Formula, Space group, Case, Method, Remark, Result, measured
TaPt4S7Se3, P3m1, shear strain of +2.25% between the [1-100] and [0001] directions, TM, -, density of states within about 0.4 eV of the Fermi level 0.202 states/eV per atom, -
TaSbO5, Pmc21, -, DFT (PBEsol), -, lowest optical phonon at the zone centre (negative if imaginary) 19.01 cm⁻¹, -
MgLu3Rh3Cu2, Amm2, biaxially strained by +0.8% in the (001) plane, DFT (PBEsol), -, "density of states within about 0.2 eV of the Fermi level 0.424 states/eV per atom; energy relative to the unstrained cell 1.001 meV/atom; mean in-plane stress, positive in tension 1.209 GPa", -
C4H6I2N2Zn, Cmcm, -, MACE-MPA-0+D3(BJ) (machine-learned potential), -, volume 17.5 Å³ per atom, "volume 17.37 Å³/atom (220 K, diffraction)"
Zr4WMn5, P4/mmm, -, rev-vdW-DF2, -, magnetic moment 0.14 μB per atom, -
Sr2Ru2CP2, C2/m, -, PET-OMat-S (machine-learned potential), -, bulk modulus 78 GPa, -
InB3N4, Amm2, +1.5% biaxial strain in the (010) plane, B1WC, -, theoretical band gap 1.99 eV, -
HfCoNiSi3, R3m, -, PET-OMat-S (machine-learned potential), -, volume 14.6 Å³ per atom, -
In5N2As2Sb, R3m, -, DFT (PBEsol), -, volume 23.7 Å³ per atom, -
Pb2Sn2MgSe5, R3m, -, DFT (PBEsol), -, formation energy -0.62 eV per atom, -
MnIn2SnO6, R3, biaxially strained by +1.5% in the (10-10) plane, HSE06 hybrid DFT, -, magnetic moment 0.50 μB per atom, -
CrTiNbN3, P3m1, -, DFT-LDA, doubtful: it includes the strain energy of another functional's geometry, formation energy -1.42 eV per atom, -
CeIrAl4Sn2, P4/mmm, -, DFT (PBEsol), -, spin polarisation near the Fermi level 60.30 %; largest spin moment on one atom 0.846 μB, -
ZnSnN2, R3m, starting from the monoclinic Cm structure, r2SCAN+rVV10, doubtful: it includes the strain energy of another functional's geometry, energy relative to the R3m structure 0.15 meV/atom, -
CuCl, F-43m, keeping the CuBr lattice, r2SCAN meta-GGA, -, shear modulus (Hill average) 13.33 GPa; Young's modulus (Hill average) 33.98 GPa; elastic constant C11 35.34 GPa; elastic constant C12 20.02 GPa; elastic constant C44 19.31 GPa, "unstrained CuCl (F-43m): shear modulus 8.9 GPa, Young's modulus 24.8 GPa, C12 36.3 GPa (single crystal, 300 K); unstrained CuCl (cubic, F-43m): C11 45.5 GPa; unstrained CuCl (sphalerite, F-43m): C44 14.5 GPa (300 K)"
LiICl2, P63/mmc, pressure: 0.5 GPa, DFT-LDA, -, theoretical band gap 0.15 eV, -